First-principles data

At the rVV10 level, a sheet of Li2HfCl6 (space group R-3) (2 layers) shows a calculated direct gap Eg,dir of 4.192 eV. At the r2SCAN level, a (010) slab of HPbOI (space group No. 62) (10.4 Å film) shows a calculated direct gap Eg,dir of 3.320 eV. According to LDA, a (001) slab of lithium hexafluorostannate (space group No. 136) (9.2 Å film) has an ionization potential of 8.8 eV. At the HSE06 level, a Se dopant on a P site (Se_P) in Rh₄SiP (space group No. 166) (1 in 4) shows a substitution energy E_sub of 1.7 eV. At the MS-PBEl level, a Ba dopant on a La site (Ba_La) (3-fold site) in La-Ru-Zn compound La₅Ru₂Zn (space group No. 69) (1 in 20) shows a density of states within about 0.4 eV of the Fermi energy of 0.892 states/eV per atom. At the r2SCAN+D3(BJ) level, an atomically thin sheet of indium gallium selenide (InGaSe₃) (space group No. 12) (2 layers) shows an electron affinity of 5.0 eV. At the r2SCAN+rVV10 level, a (110) slab of Sr-Mg-Zn compound Sr₄Mg₃Zn₂ (space group No. 12) (12.8 Å film) shows a WF of 2.6 eV. At the r2SCAN level, silver gold mercury sulfide (Ag₃AuHg₄S₄) (space group No. 2) shows a B0 of 28 GPa. According to rVV10, a P dopant on a Se site (P_Se) in germanium(IV) selenide (space group No. 12) (1 in 24) has a net spin magnetisation per cell of 1 μ_B and a maximum site-projected spin moment of 0.406 μ_B. According to PBEsol, TiNb₂Ni₃Cu₃Al₃ (space group No. 44) has a density of states within about 0.4 eV of the Fermi energy of 0.445 states/eV per atom, a G_VRH of 60.69 GPa, a Young's modulus (Voigt–Reuss–Hill average) of 163.5 GPa, a largest normal-mode wavenumber at the simulation cell's Brillouin-zone center of 323.7 cm-1, a mixing energy relative to TiNiCuAl and NbNiCuAl in the F4̄3m structure of -14.58 meV/atom and a ν_VRH of 0.347. At the HSE06+D3(BJ) level, a N dopant on a S site (N_S) (site 5 of 7) in W₃Mo₂S₇Se₃ (space group No. 8) (1 in 14) (remark: doubtful: it includes the strain energy of another functional's geometry) shows a substitution energy E_sub of 2.1 eV. At the PBEsol level, a (101) slab of Mg-Y compound Mg₅Y (space group No. 123) (10.0 Å film) shows a WF of 3.7 eV. According to PBEsol, the neutral Mg self-interstitial (Mgᵢ) in Sr-Mg-Zn compound SrMgZn (space group No. 157) (27-atom cell) has a density of states within about 0.4 eV of the Fermi energy of 0.710 states/eV per atom. At the SevenNet-l3i5 (machine-learned potential) level, the Sc-Pd-Ga-Sn compound Sc₃PdGaSn (space group No. 139) shows an aggregate shear-wave velocity VS of 1.672 km s⁻¹ and a Debye temperature from elastic constants of 207.1 K. At the r2SCAN level, neutral interstitial H (Hᵢ) in niobium titanium carbide (NbTi₂C₃) (space group No. 164) (24-atom cell) shows a density of states within about 0.4 eV of the Fermi energy of 0.254 states/eV per atom. According to PBEsol, lithium iron chloride (LiFeCl₄) (space group No. 82) has a B0 of 5 GPa. According to MACE-MPA-0 (machine-learned potential), Cd substituting for Al (4-fold site) in Ba5InAl5 (space group P-6m2) (1 in 15) has a substitution energy E_sub of 0.1 eV. At the PBEsol level, Sn2GeSiO8 (space group C2) shows an electron effective mass of 0.46 m0. At the r2SCAN+rVV10 level, a (010) slab of hafnium manganese oxide (HfMnO₄) (space group No. 13) (15.4 Å film) (remark: not the ground state) shows a magnetic moment per atom of 0.5 μB per atom. According to MACE-MPA-0 (machine-learned potential), an Al dopant on a Si site (Al_Si) in magnesium scandium gold silicide (MgScAu₂Si₂) (space group No. 38) (1 in 8) has a substitution energy E_sub of -0.1 eV. According to PBEsol, Pb₄CdS₃Se₂ (space group No. 107) has a volume per atom of 26 Å3/atom. At the PBEsol level, a (001) slab of lithium barium niobium nitride (Li₃Ba₂NbN₄) (space group No. 15) (14.3 Å film) shows an ionization potential of 3.1 eV. According to HSE06, a (010) slab of SrCF (space group No. 12) (8.1 Å film) has a calculated E_gap of 4.6 eV. At the PBEsol level, a (010) slab of niobium boride (Nb₃B₄) (space group No. 71) (4.9 Å film) shows a density of states within about 0.2 eV of the Fermi energy of 0.715 states/eV per atom. At the MS-PBEl level, a S dopant on an As site (S_As) in B1 indium monoarsenide (1 in 16) (remark: doubtful: it includes the strain energy of another functional's geometry) shows a substitution energy E_sub of -1.0 eV. At the r2SCAN+D3(BJ) level, Ti4Ir4Si3Ge (space group Pm) (remark: doubtful: it includes the strain energy of another functional's geometry) shows a mixing energy relative to TiIrSi and TiIrGe in the Pnma structure of -1.322 meV/atom. At the r2SCAN+D3(BJ) level, ZrTe₂S (space group No. 11) shows a density of states within about 0.4 eV of the Fermi energy of 0.207 states/eV per atom and a mixing energy relative to ZrS₃ and ZrTe₃ in the P21/m structure of 43.82 meV/atom. According to PBEsol, PdNiGeSi (space group No. 26) has an enthalpy of formation of -0.5 eV per atom. According to PBEsol, Ge₂Si₅C (space group No. 82) has a G_VRH of 72.33 GPa, a Young's modulus (Voigt–Reuss–Hill average) of 177.0 GPa, a C11 of 176.8 GPa, a C12 of 69.94 GPa, a C13 of 72.91 GPa and a C33 of 176.0 GPa. At the OFR2 level, Mg₂Cd₅S₅Se₂ (space group No. 8) shows a calculated largest spacing between adjacent energy levels near the Fermi level of 1.363 eV and a calculated energy gap between occupied and unoccupied states of 1.363 eV. At the r2SCAN level, a C dopant on a Si site (C_Si) in copper zinc silicon selenide (space group No. 31) (1 in 4) shows a lattice parameter along the a axis of 7.670 Å, a unit cell dimension b of 6.703 Å, a lattice constant c of 6.391 Å, an average distance from the dopant site to its 4 nearest neighbors of 2.045 Å and a volumetric strain based on volume per atom of -2.796 %. Experimentally, undoped MgSiP2 (chalcopyrite, I-42d) has a band gap of 2.34 eV (UV-vis-NIR transmittance). At the HSE03 level, Au substituting for Mg in chalcopyrite MgSiP2 (space group I-42d) (1 in 16) shows a calculated largest spacing between adjacent energy levels near the Fermi level of 0.901 eV, a net spin magnetisation per cell of 1 μ_B and a maximum site-projected spin moment of 0.182 μ_B.